First-principles data

Calculations on Ba4As2Te (#9) with HSE06 yield a theoretical band-gap energy of 1.8 eV. Calculations on ScKOF2 (#123) with r2SCAN yield a net spin moment of 0.0 μ_B/atom. With r2SCAN, we obtain for HfKON (#129) a density of 5.99 g/cm3, a signed distance to the hull of all other phases (positive above) of -42 meV/atom and an energy of cohesion of 5.92 eV per atom. With r2SCAN, we obtain for a neutral Ti monovacancy in TiKON (#61) a change in net magnetic moment per vacancy of 2 μ_B. With r2SCAN, we obtain for the (0 0 1) face of Au4Cu6Pd2Y (#71) an E_surf of 1.2 J m⁻². Calculations on the (1 1 -1) face of AuAgSe (#12) with r2SCAN yield an ionisation energy of 5.3 eV. With r2SCAN, we obtain for the (1 0 0) face of AlPbBaSbO6 (#216) (remark: may be polar) an E_surf of 1.1 J m⁻². With HSE06, we obtain for PbMnF8 (C2/m) a theoretical direct band gap of 4.12 eV and a theoretical Eg (with SOC) of 4.12 eV. With r2SCAN, we obtain for rock-salt MnN (Fm-3m) a density of 6.23 g/cm3, a signed distance to the hull of all other phases (positive above) of -97 meV/atom, an energy of cohesion of 4.60 eV per atom and a total DOS at the Fermi energy of 0.30 per eV per atom. Calculations on the (2 1 1) face of BePbAg2S4 (#82) with r2SCAN+rVV10 (remark: may be polar) yield an E_surf of 0.6 J m⁻². With r2SCAN+rVV10, we obtain for Sr7Na2O8 (#164) a V/N of 16 Å³/atom. With PBEsol, we obtain for Sn2Ni12WTe2 (#107) a density of 10.04 g/cm3, a signed distance to the hull of all other phases (positive above) of 27 meV/atom and a total DOS at the Fermi energy of 0.59 per eV per atom. With r2SCAN, we obtain for the (11-20) face of Mo2AgNa3O8 (#166) an E_surf of 0.5 J m⁻². With r2SCAN, we obtain for TiB4 (#12) an enthalpy of formation of -0.4 eV per atom. With r2SCAN, we obtain for PdSr (#63) a V/N of 27 Å³/atom. Calculations on BiBa2NaSe (#194) with r2SCAN yield a net spin moment of 0.0 μ_B/atom. With r2SCAN, we obtain for Mo4LaNa3O12 (#204) a V/N of 12 Å³/atom. With r2SCAN, we obtain for ordered Cs0.25Rb0.75BaZrNbO6 (#215) a V/N of 14 Å³/atom. With r2SCAN, we obtain for MnPaGe (#62) a V/N of 19 Å³/atom. With HSE06, we obtain for ordered Sr4SnSe1.5S0.5 (#12) a theoretical band-gap energy of 0.8 eV. Calculations on the Na interstitial in monoclinic bismuth scandium oxide with r2SCAN, against HSE06's band edges yield a donor energy level below the bottom of the conduction band of 0.53 eV, an acceptor charge transition level referenced to the VBM of 3.36 eV and a min(ET − EV, EC − ET) for the deepest defect level of 0.53 eV. Calculations on the (001) surface of Y2O2Te (I4/mmm) with r2SCAN+D4 (remark: may be polar) yield an E_surf of 1.8 J m⁻². With r2SCAN, we obtain for Sn6PtAc2 (#65) a density of 8.53 g/cm3, a signed distance to the hull of all other phases (positive above) of 30 meV/atom, an energy of cohesion of 4.20 eV per atom and a total DOS at the Fermi energy of 0.35 per eV per atom. With r2SCAN, we obtain for CuAu5Tl3As4P2 (P21/m) a bulk modulus K of 62 GPa. Calculations on the (0 0 1) face of Pd2BaSi2 (#123) (another cut) with r2SCAN yield an E_surf of 1.0 J m⁻². With HSE06, we obtain for HfGdKO4 (#57) a theoretical direct band gap of 5.57 eV. Calculations on the (01-12) face of Ir3WY2 (#166) with r2SCAN yield an E_surf of 2.1 J m⁻². Calculations on Ce6Pd16Al7 (Fm-3m) with r2SCAN yield a density of 8.69 g/cm3, a signed distance to the hull of all other phases (positive above) of 32 meV/atom, an energy of cohesion of 4.79 eV per atom and a total DOS at the Fermi energy of 0.98 per eV per atom. Calculations on Ta3HfCu3O11 (#15) with r2SCAN+U yield a net spin moment of 0.0 μ_B/atom. Experimentally, BP (F-43m) has a volume of 11.68 Å³/atom (diffraction). Calculations on BP (boron monophosphide) (#186) with r2SCAN+rVV10 yield a V/N of 12 Å³/atom. Calculations on AgPaO3 (Pnma) with HSE06 yield a theoretical direct band gap of 3.78 eV, a theoretical Eg (with SOC) of 3.42 eV, a density of 8.68 g/cm3 and a signed distance to the hull of all other phases (positive above) of 9 meV/atom. Calculations on the (0001) face of PtNi (#194) with r2SCAN yield an E_surf of 1.7 J m⁻².